| Crystal | Symmetry | System | experiment | Method | Remark | Result |
|---|---|---|---|---|---|---|
| Sr3VPO8 | R3m, #160 | at 10 GPa | - | DFT-PBEsol | - | mean atomic volume 12.1 Å³/atom |
| BaRaPb2F8 | P4/mmm, #123 | - | - | DFT-PBEsol | - | average electron effective mass 0.51 m_e |
| RbInO2 | R-3m | - | - | DFT-r2SCAN | without LO-TO splitting | highest-frequency Γ mode without LO–TO splitting 480 1/cm |
| PbO2 | I4/m | -4.5% uniaxial strain along [110], other dimensions held | unstrained PbO2 (P42/mnm): highest zone-centre phonon = 653 cm⁻¹ (Raman) | DFT-r2SCAN | without LO-TO splitting | highest-frequency Γ mode without LO–TO splitting 666 1/cm |
| LiMgGaO3 | Imm2 | - | - | MACE-MPA-0+D3(BJ) (machine-learned potential) | without LO-TO splitting | highest-frequency Γ mode without LO–TO splitting 573 1/cm |
| Zr2ZnGa | P4/mmm, #123 | - | - | DFT-PBEsol | without LO-TO splitting | highest-frequency Γ mode without LO–TO splitting 215 1/cm |
| AlB4N5 | Imm2, #44 | +2% biaxial strain in the (001) plane, other dimensions held | - | DFT-r2SCAN | - | E_strained − E_unstrained 12.56 meV/atom; mean biaxial stress (tension positive) 15.06 GPa |
| Mg2S3O | P2_1, #4 | - | - | DFT-r2SCAN | - | static dielectric constant ε_0 11.8 |
| LiGaSnS4 | I-4, #82 | - | - | r2SCAN+SOC | - | ΔH_f -0.88 eV/atom |
| Pd7Zn | I4/mmm, #139 | - | - | DFT-HSE06 | - | density of electronic states g(E) within roughly 0.2 eV on either side of the Fermi level 0.844 states/eV per atom |
| Au3AsS4 | Pmn21 | - | - | r2SCAN+D4 | - | mean atomic volume 24.0 Å³/atom |
| RhZnSn | F-43m | - | - | PBEsol+DMFT | - | largest long-lived d-shell local moment in the paramagnetic state 0.035 μ_B; highest instantaneous on-site magnetic moment of the d electrons 1.069 μ_B; quasiparticle mass enhancement 1/Z 1.050 |
| In6P2As3Sb | Pmm2, #25 | - | - | PET-OMAD-S+D3(BJ) (machine-learned potential) | - | lowest ω_opt(Γ) (< 0 if imaginary) 31.46 1/cm; isotropic average of the lattice thermal conductivity tensor at 300 K 8.063 W/m·K; mean κ_lat of the monoisotopic crystal at T = 300 K 8.077 W/m·K |
| GaAl3BAs5 | R3m, #160 | -2.25% biaxial strain in the (0001) plane | - | DFT-HSE06 | - | strain perpendicular to the (0001) plane 1.042 % |
| Sr2Hf3O8 | C2/m | - | - | vdW-DF-cx | - | reciprocal of the direction-averaged inverse hole effective mass 2.464 m_e |
| BaMgW2O8 | I-4m2 | - | - | DFT-PBEsol | - | computed minimum direct energy gap 3.994 eV |
| TaNb3As2P2 | Cm, #8 | -3.6% biaxial strain in the (001) plane | - | HSE03+SOC | - | mean atomic volume 15.8 Å³/atom |
| CaRu2GeP | I4mm, #107 | - | - | DFT (LDA) | - | density of electronic states g(E) within roughly 0.2 eV on either side of the Fermi level 0.508 states/eV per atom |
| Fe5NiGa2 | I4/mmm | -3% biaxial strain in the (100) plane | - | DFT-HSE06 | without LO-TO splitting | highest-frequency Γ mode without LO–TO splitting 315 1/cm |
| AgZr6Al | P4/mmm | - | - | DFT-HSE06 | - | ΔH_f -0.10 eV/atom |
| LaTeF | P4/nmm | - | - | MN12-L | - | computed band gap E_g 1.05 eV |
| CrGe | P2_13, #198 | - | - | DFT-HSE06 | - | density of electronic states g(E) within roughly 0.2 eV on either side of the Fermi level 0.557 states/eV per atom; DOS spin polarization near E_F -31.97 %; maximum site-projected spin moment 3.564 μ_B |
| TaNbGe2Si2 | Amm2, #38 | - | - | DFT-PBEsol | - | mean atomic volume 15.2 Å³/atom |
| ZrZnAl2 | P4/mmm, #123 | at 1.5 GPa | - | DFT-HSE06 | - | density of electronic states g(E) within roughly 0.2 eV on either side of the Fermi level 0.195 states/eV per atom; avg. Fermi velocity v_F 10.28 10⁵ m/s |